Calculated properties

When the indium oxide In₃O₄ (space group Fd-3m, No. 227) is calculated with DFT (r2SCAN), the E_form is -1.7 eV atom⁻¹.

When BaZnOTe (space group R3m) is calculated with DFT (r2SCAN), the E_form is -1.8 eV atom⁻¹.

When the palladium telluride Pd₁₃Te₃ (space group Fd-3m, No. 227) is calculated with DFT (r2SCAN), the E_form is -0.2 eV atom⁻¹.

We ran DFT (r2SCAN) on CaLaAlO4 (space group Cmcm) and found that its E_form is -3.5 eV atom⁻¹.

We ran DFT (r2SCAN) on the hafnium nitride Hf₆N₅ (space group C2/m, No. 12) and found that its E_form is -1.8 eV atom⁻¹.

When AlGe₂Bi (space group I-42d, No. 122) is calculated with r2SCAN+rVV10, the E_form is 0.1 eV atom⁻¹.

Measurements on InS (Pnnm) find a formation enthalpy of -33 kcal/mol, or -0.716 eV/atom (298 K). When InS (space group P63/mmc) is calculated with r2SCAN+rVV10, the E_form is -0.7 eV atom⁻¹.

When SrGa(BO₃)F₂ (space group P-62c, No. 190) is calculated with DFT (r2SCAN), the E_form is -3.0 eV atom⁻¹.

In the lab, NbSn0.3333 (alloy, Pm-3n) shows a formation enthalpy of -21.59 kJ/mol (298 K, Knudsen effusion mass spectrometry at high temperature). When A15 Nb3Sn (space group Pm-3n) is calculated with DFT (r2SCAN), the E_form is -0.2 eV atom⁻¹.

We ran DFT (PBEsol) on WAl₄ intermetallic (space group Cmmm, No. 65) and found that its E_form is 0.3 eV atom⁻¹.

When BaRhPb intermetallic (space group Pnma, No. 62) is calculated with r2SCAN+rVV10, the E_form is -0.4 eV atom⁻¹.

When monoclinic ScOF (space group P2₁/c, No. 14) is calculated with hybrid DFT (HSE06), the E_form is -4.0 eV atom⁻¹.

When Mg2C3 (Pnnm) is measured, the formation enthalpy is 79.5 kJ/mol (298 K). We ran DFT (r2SCAN) on α-Mg₂C₃ and found that its E_form is 0.1 eV atom⁻¹.

When Sr₂Pd₃Sn₅ intermetallic (space group Ibam, No. 72) is calculated with DFT (r2SCAN), the E_form is -0.7 eV atom⁻¹.

When Ac2Be2O5 (space group C2/c) is calculated with hybrid DFT (HSE06), the E_form is -3.2 eV atom⁻¹.

We ran DFT (r2SCAN) on Rb3MnO3 (space group P21/c) and found that its E_form is -1.7 eV atom⁻¹.

We ran DFT (r2SCAN) on the magnesium palladium fluoride MgPdF₆ (space group R-3, No. 148) and found that its E_form is -2.4 eV atom⁻¹.

When the barium cerium sulfide Ba₃CeS₇ (space group Imm2, No. 44) is calculated with r2SCAN+rVV10, the E_form is -2.0 eV atom⁻¹.

When KGe₃As₃ (space group Pnma, No. 62) is calculated with r2SCAN+rVV10, the E_form is -0.2 eV atom⁻¹.

We ran DFT (r2SCAN) on Y₃AuAl₃ intermetallic (space group C2/m, No. 12) and found that its E_form is -0.6 eV atom⁻¹.

When the zinc indium aluminum selenide Zn₃InAlSe₆ (space group R3, No. 146) is calculated with r2SCAN+rVV10, the E_form is -0.8 eV atom⁻¹.

We ran DFT (r2SCAN) on Sr2ZnWO6 (space group P21/c) and found that its E_form is -2.7 eV atom⁻¹.

We ran DFT (r2SCAN) on spinel Ni₂CoS₄ and found that its E_form is -0.5 eV atom⁻¹.

We ran DFT (r2SCAN) on the copper niobium oxide CuNbO₃ (space group C2/m, No. 12) and found that its E_form is -2.1 eV atom⁻¹.